BaCdSiSe₄ (I222), (010) surface
functional: band alignment (HSE06, as a correction to r2SCAN+rVV10)
CBM energy above the H⁺/H₂ level at pH 7 (HSE06): 0.68 eV
band-edge overpotential for oxygen evolution χ(O₂) at pH 7 (HSE06): 0.94 eV
min(HER margin, OER margin) at pH = 7 (HSE06, most stable surface): 0.68 eV

TaGe2 (P6222)
functional: r²SCAN
mean E_vac for a set of vacancies: 1.10 eV

Ti₅Re₃Cd₂ (P4mm)
functional: r2SCAN+rVV10
bulk modulus: 149 GPa

beta-lead(II) oxide (Pbcm)
functional: HSEsol
V/N: 19.6 Å³ per atom
measured: volume = 19.08 Å³/atom (diffraction)

La₁₀Bi₈O₂₇ (P1), (010) surface
functional: r²SCAN
remark: may be polar
E_surf: 0.32 J/m2

Ta₂HgC (P-3m1)
functional: r²SCAN
total magnetic moment per atom: 0.00 μ_B/atom

FeCo (Fd-3m), (100) surface
functional: r²SCAN
work function φ: 3.77 eV

sodium sulfate-V, (010) surface
functional: HSE06, as a correction to r2SCAN+rVV10
HSE06 ionization potential: 8.29 eV
E_vac − EC (HSE06): 1.03 eV

NaTcO₃ (Pn-3)
functional: r²SCAN
density: 4.49 g/cm^3
energy relative to competing phases: 64 meV per atom
cohesion energy: 4.88 eV per atom
DOS at EF: 0.15 per eV per atom

Na₂Ho₂SnGe₃Te₈ (Pm)
functional: r2SCAN+rVV10
heat of formation: -0.81 eV per atom

Ti₂Cr₂ZnSi₇ (C2/c), (26-1) surface
functional: r²SCAN
E_surf: 1.47 J/m2

SiC (silicon carbide) (P3m1)
functional: r²SCAN
shear modulus of elasticity: 191 GPa
modulus of elasticity: 445 GPa
measured: SiC (phase not stated): shear modulus = 168 GPa (298 K); SiC (α, P63mc): Young's modulus = 490 GPa (single crystal, whisker, tensile modulus along whisker axis)

Cs₂Rb₂(BF₄)₂Te (R-3m)
functional: HSE06
theoretical lowest direct bandgap: 3.48 eV
theoretical band gap with SOC: 3.05 eV

Sc₅Ti₄N₇ (R-3m)
functional: r²SCAN
V/N: 11.8 Å³ per atom

NaSr₂Co₈Be₆Si₂ (P4/mmm)
functional: r²SCAN
theoretical electronic band gap: 0.00 eV

Re4IrN (P-6m2)
functional: r²SCAN
shear modulus of elasticity: 228 GPa
modulus of elasticity: 575 GPa